First-principles data

1. (10-10) Tb6FeBi2 surface [P-62m], terminated by Tb over Bi and Tb: r2SCAN+rVV10 surface energy 1.03 J/m²
2. (010) Ba2MgAs2 surface [Cmc21], terminated by Ba over As, from the bulk band edges: HSE06 electron affinity 1.67 eV
3. α-NaFeO2-type SrHfN2 [R-3m], C replacing N (C_N): r2SCAN with HSE06 band edges (remark: further charges may be stable) transition level above valence band (+3/0) 0.59 eV, transition level below conduction band (+3/0) 0.60 eV, transition level above valence band (0/-1) 0.70 eV, transition level below conduction band (0/-1) 0.49 eV
4. Ag2Se [P4/nmm]: r2SCAN+rVV10 volume 23.2 Å³ per atom [lab value: Ag2Se (P212121): volume 19.86 Å³/atom (290 K, diffraction)]
5. YBiO3 [R3c], Zr replacing Y (Zr_Y), at the allowed chemical potentials that minimize its formation energy: r2SCAN with HSE06 band edges (remark: further charges may be stable) formation energy with Fermi level in mid gap 0.18 eV
6. Co3(BO3)2 [Pnnm]: r2SCAN+U formation energy -1.93 eV per atom
7. (011) K2SnCl4·H2O surface [Pnma], terminated by K over ClH: r2SCAN outer atoms move out from slab middle (K) -0.23 Å
8. Ba2CaWO6 [I4/m], Tm replacing Ca (Tm_Ca): r2SCAN with HSE06 band edges (remark: further charges may be stable) unpaired electrons outside 4f shells (charge +1) 0.00, unpaired electrons outside 4f shells (charge 0) 1
9. BaSr2F6 [I4/mmm], Li replacing Sr (Li_Sr): DD-RSH-CAM (remark: further charges may be stable) transition level above valence band (+1/0) 2.06 eV, transition level below conduction band (+1/0) 10.42 eV, transition level above valence band (0/-1) 3.96 eV, transition level below conduction band (0/-1) 8.53 eV
10. WMoS4 [Amm2], interstitial H atom (H_i): r2SCAN+rVV10 with HSE06 band edges transition level above valence band (+1/0) 0.96 eV, transition level below conduction band (+1/0) 0.57 eV, transition level above valence band (0/-1) 1.22 eV, transition level below conduction band (0/-1) 0.31 eV
11. KGaH4 [Pnma], Sn replacing Ga (Sn_Ga), assuming phase equilibrium with the bulk decomposition products: r2SCAN with HSE06 band edges (remark: further charges may be stable) formation energy with Fermi level in mid gap 1.28 eV
12. Zn3TeSe2 [Cc], N on Se's site, site 4a at 0.39 0.25 0.63: r2SCAN+rVV10 with HSE06 band edges transition level above valence band (0/-1) 0.06 eV, transition level below conduction band (0/-1) 2.21 eV
13. Y6IrI10 [P-1], (010) surface, ending in I over I and Y, from the bulk band edges: HSE06 electron affinity 3.68 eV
14. zircon-type ScAsO4 [I41/amd], (100) surface, ending in O over ScAsO2, from the bulk band edges: r2SCAN electron affinity 3.68 eV
15. (110) Sr2SiO3Cl2 surface [I4/m], terminated by half a plane of Cl over 2 O, from the bulk band edges: r2SCAN electron affinity 1.74 eV
16. Ba2HfSe2S2 [I4/mmm], interstitial H: r2SCAN+rVV10 with HSE06 band edges transition level above valence band (+1/0) 1.40 eV, transition level below conduction band (+1/0) 0.01 eV
17. BaMg2Sb2 [P-3m1], K replacing Ba (K_Ba): HSE06 transition level above valence band (0/-1) 0.03 eV, transition level below conduction band (0/-1) 1.33 eV
18. Ba2FeSbS5 [Pnma], (011) surface, ending in BaS over SbS2: r2SCAN+rVV10 surface energy 0.39 J/m²
19. orthorhombic CsPbBr3 [Pnma], (001) surface, ending in 2 Br over Br: r2SCAN+rVV10 tensile surface stress averaged over directions 0.0 N/m
20. monoclinic HfO2, interstitial Cu atom paired with Sn replacing Hf (Cu_i–Sn_Hf): HSE06 transition level above valence band (+3/+2) 0.61 eV, transition level below conduction band (+3/+2) 5.07 eV, transition level above valence band (+2/+1) 2.42 eV, transition level below conduction band (+2/+1) 3.27 eV, transition level above valence band (+1/-1) 4.13 eV, transition level below conduction band (+1/-1) 1.56 eV
21. (101) Sr2MgGe2O7 surface [P-421m], terminated by O (out of GeO) over Sr, O, O, Ge (out of GeO) and O: r2SCAN surface energy 0.96 J/m²
22. (111) FeRh2S4 surface [Fd-3m], terminated by Fe over 3 S, from the bulk band edges: r2SCAN electron affinity 5.84 eV
23. Ca2CdP2 [Cmc21], neutral Ca monovacancy (V_Ca), 4a position, fractional coordinates 0, 0.2, 0.35, calcium-rich environment: r2SCAN formation energy 4.10 eV
24. KC3O4N3 [C2/m], N monovacancy (V_N), 8j site at (0.11, 0.26, 0.79), in equilibrium with the host's decomposition products: r2SCAN with HSE06 band edges formation energy with Fermi level at valence band top (charge 0) 0.88 eV, formation energy with Fermi level at valence band top (charge -1) 2.14 eV